{"compound": "As1 Fe1 N1 Th1", "space_group": "P4/nmm", "method": "r2SCAN linear response", "magnon bandwidth from linear-response theory [meV]": 294, "Weiss constant θ from linear-response J_ij [K]": -1080, "spin-wave speed c from linear-response exchange parameters [km s⁻¹]": 103.9, "mean-field T_N from linear-response exchange constants [K]": 547}
{"compound": "Li5Ni2O2F5", "space_group": "I4/mmm", "method": "r2SCAN+U", "highest magnetic moment on any atom [μ_B]": 1.66, "saturation magnetisation μ_0M_s [T]": 0.00, "lowest energy among non-FM spin configurations, referenced to FM [meV per magnetic atom]": -80}
{"compound": "F2 Li3 Ni1 O2", "space_group": "I4/mmm", "method": "r2SCAN+U", "remark": "the magnetic order is undecided", "net spin moment [μB per atom]": 0.12}
{"compound": "Ra2LaTaO6", "space_group": "C2/m", "method": "r²SCAN", "enthalpy of formation [eV/atom]": -3.32}
{"compound": "Ca1 Fe4 O8 Zn1", "space_group": "R3m", "method": "r²SCAN", "enthalpy of formation [eV/atom]": -1.84}
{"compound": "FeTiO3", "space_group": "R-3", "system": "no spin", "method": "r2SCAN+U", "enthalpy of formation [eV/atom]": -2.28, "measured": "FeTiO3 (R-3): formation enthalpy = -1237 kJ/mol, or -2.565 eV/atom (298 K, Kubaschewski's thermochemical tables)"}
{"compound": "rubidium orthovanadate", "space_group": "Pmn21", "method": "HSE06", "theoretical bandgap energy [eV]": 4.78}
{"compound": "Al2 As2 Cs2 O7", "space_group": "Imm2", "method": "HSE06", "theoretical bandgap energy [eV]": 4.86}
{"compound": "Fe8 Mn4 Y1", "space_group": "Fmm2", "method": "r²SCAN", "ρ [g/cm^3]": 6.97, "cohesive energy [eV/atom]": 4.16, "electronic DOS g(E_F) [per eV per atom]": 0.69}
{"compound": "Cl4 H2 O2", "space_group": "C2", "method": "r2SCAN+D4", "net spin moment [μB per atom]": 0.00}
{"compound": "Ga1 Ir1 W1", "space_group": "F-43m", "method": "r2SCAN+D4", "average volume per atom [Å^3/atom]": 17.0}
{"compound": "Cd1 Sn1 Sr1", "space_group": "P63mc", "method": "r²SCAN", "K_0 [GPa]": 41}
{"compound": "Au3 K3 Sb2", "space_group": "R-3m", "method": "r2SCAN+rVV10", "ρ [g/cm^3]": 6.71, "cohesive energy [eV/atom]": 2.98}
{"compound": "S3 Se1 Te2 W3", "space_group": "Cm", "method": "r2SCAN+D4", "net spin moment [μB per atom]": 0.00}
{"compound": "Ir5 Nb2 Ni1", "space_group": "P4/mmm", "method": "r²SCAN", "enthalpy of formation [eV/atom]": -0.60}
{"compound": "Sr2CoFeO6", "space_group": "R-3m", "method": "r²SCAN", "ρ [g/cm^3]": 5.61, "ΔE vs. competing phases [meV atom⁻¹]": 3, "cohesive energy [eV/atom]": 5.16, "electronic DOS g(E_F) [per eV per atom]": 0.23}
{"compound": "Ba1 Mg3 S4", "space_group": "I-42m", "method": "r2SCANh", "average volume per atom [Å^3/atom]": 24.0}
{"compound": "Ni10 O11", "space_group": "C2/m", "method": "r2SCAN+U", "enthalpy of formation [eV/atom]": -1.04}
{"compound": "LaAlSiTe", "space_group": "P-3m1", "method": "r2SCAN+rVV10", "enthalpy of formation [eV/atom]": -0.78}
{"compound": "Fe1 O3 V1", "space_group": "Pna21", "method": "r2SCAN+U", "K_0 [GPa]": 201}
{"compound": "Cs2 Ni3 S4", "space_group": "Fmmm", "method": "r2SCAN+rVV10", "average volume per atom [Å^3/atom]": 23.6}
{"compound": "Co1 Cr3 F20 Mn4", "space_group": "P-1", "method": "r2SCAN+U", "enthalpy of formation [eV/atom]": -2.87}
{"compound": "Cr1 Li1 O6 Tc2", "space_group": "R3", "method": "r²SCAN", "ρ [g/cm^3]": 5.72, "cohesive energy [eV/atom]": 5.39}
{"compound": "Ca4 Fe2 O11 Ti2", "space_group": "Cc", "method": "r²SCAN", "theoretical bandgap energy [eV]": 0.71}